First-principles data

crystal	space group	case	theory	remark	result	experiment
CsAuSe3	C2/c	+2.4% shear deformation between [001] and [010]	DD-r2SCANH	-	calculated bandgap 1.7 eV	-
AgCs2GaF6	P-3m1	-	TASK	-	electron effective mass 0.77 m_e	-
ordered In0.6Al0.4As	R3m	at 1 gigapascals	hybrid DFT (HSE06)	-	calculated minimum direct band gap 1.101 eV	-
YScPdAg	Amm2	-	DFT (LDA)	doubtful: it includes the strain energy of another functional's geometry	formation energy per atom -0.6 eV/atom	-
LaScS2	P4/mmm	-	r2SCAN+SOC	-	DOS near E_F (about ±0.4 eV) 0.644 states/eV per atom; mixing enthalpy with respect to Fm-3m ScS and Fm-3m LaS 183.0 meV atom⁻¹	-
ordered Sn0.5Ge0.5O	P4/nmm	uniaxial strain ε = +1% along [100]	HISS	-	calculated bandgap 1.5 eV	-
Sr3Y2Ag2O5Se2	I4/mmm	-	DD-RSH-CAM	-	calculated bandgap 2.8 eV	-
ordered Cs0.6Li0.4Cl	Imm2	-	MS-PBEl	-	calculated bandgap 5.8 eV	-
Ga2O3	R3m	-	DFT (LDA)	-	calculated minimum direct band gap 2.006 eV	Ga2O3 (β, monoclinic, C2/m): smallest direct gap = 4.76 eV
NbMoAl10	P312	-	DFT (PBEsol)	-	B_0 120 GPa	-
KNaCdS2	I-4m2	-	DFT (LDA)	-	electron effective mass 0.21 m_e	-
MgLaNi2As2	P-3m1	-	DFT (r2SCAN)	-	frequency of the lowest Γ-point optical mode (negative values denote imaginary frequencies) 99.22 cm⁻¹	-
AgNi2AlO4	I-42m	(110) plane strained biaxially by +2.4%	LDA+U	doubtful: the cell isn't fully relaxed	maximum local spin moment 1.599 Bohr magnetons; energy difference ΔE with respect to the unstrained lattice 19.97 meV atom⁻¹; avg. in-plane stress (+ = tension) 4.367 GPa	-
In2Ga5N6Sb	R3m	-	DFT (r2SCAN)	without LO-TO splitting	top zone-centre optical mode 744 cm⁻¹	-
BeCu2SnSe3S	P1	-	PBEsol+D3(BJ)	doubtful: it includes the strain energy of another functional's geometry	mixing enthalpy with respect to I-4 BeCu2SnSe4 and I-4 BeCu2SnS4 1.922 meV atom⁻¹	-
BeHg4Se5	I-4	+1% biaxial strain in the (001) plane	DFT (PBEsol)	-	mean atomic volume 26 Å³ per atom	-
Cu2TeI6	R-3	-	DFT (LDA)	-	stiffness matrix element C13 9.82 GPa; stiffness matrix element C33 22.06 GPa; stiffness matrix element C44 5.50 GPa; Poisson's ratio (Hill) 0.304	-
K2ThCu2S4	C2/m	(100) plane strained biaxially by +1%	DFT (PBEsol)	-	calculated minimum direct band gap 1.042 eV	unstrained K2ThCu2S4 (C2/m): band gap = 2.17 eV (optical measurement)
ordered Si0.75Ge0.25SSe	P1	-	rVV10	-	isotropic shear modulus μ (Hill approximation) 8.24 GPa; Hill-averaged Young's modulus 21.43 GPa; maximum zone-centre vibrational frequency of the computational cell 543.4 cm⁻¹; mixing enthalpy with respect to P21/c SiSSe and P21/c GeSSe 0.664 meV atom⁻¹; Poisson's ratio (Hill) 0.301	-
BaMg2Cu2	I4/mmm	uniaxial strain ε = +1.5% along [001]	SG4	-	mean atomic volume 23 Å³ per atom	-
Al4P2AsSb	I-4	-	PET-OMAD-S (machine-learned potential)	-	formation energy per atom -0.4 eV/atom	-
TiMoSi	Fmmm	on the lattice of ZrMoSi	DFT (LDA)	-	DOS near E_F (about ±0.2 eV) 1.019 states/eV per atom	-
Nb3Sb	Pm-3n	+1.2% biaxial strain in the (110) plane	DFT (PBEsol)	-	intrinsic resistivity at 300 K 63 μΩ-cm	unstrained Nb3Sb (Pm-3n): resistivity = 72 μΩ cm (single crystal, 300 K, four-probe ac)
In4SnO8	C2/m	-	DFT (PBEsol)	-	mean atomic volume 14 Å³ per atom	-
ordered MgS0.5Te0.5	P3m1	-	WC	-	mean atomic volume 28 Å³ per atom	-
Y3In3ZrTe8	R-3m	-	PET-OMAD-S (machine-learned potential)	-	stiffness matrix element C44 27.84 GPa; Poisson's ratio (Hill) 0.182; speed of sound (longitudinal, polycrystalline) 3.110 km/s; polycrystalline transverse sound velocity 1.938 km/s; elastic Debye temperature θ_D 198.9 K	-
ordered BeHg0.5Zn1.5O3	P3m1	-	MACE-MPA-0 (machine-learned potential)	-	mean atomic volume 11 Å³ per atom	-
FrLiHgS2	I-4m2	-	DFT (PBEsol)	doubtful	ε_∞ (isotropic average) 5.967; n_∞ (orientational average) 2.443	-
Mn3ZnC	Pm-3m	-	DFT (r2SCAN)	-	spin polarization near the Fermi level -11.55 %; maximum local spin moment 3.214 Bohr magnetons	ordered moment = 1.3 μB (powder, for Mn, 295 K, neutron diffraction)
As2Se3	P-3m1	at 2 gigapascals	HSE12s	-	calculated minimum direct band gap 0.798 eV	As2Se3 (phase not stated) at ambient pressure: smallest direct gap = 2.2 eV (single crystal, optical absorption and photoconduction)
Fr2Cs3HBr4	Cm	-	AM05	doubtful	orientationally averaged effective hole mass (harmonic average) 2.656 m_e	-
ZrTiFeAl3	R3m	-	PET-OMat-S (machine-learned potential)	-	B_0 119 GPa	-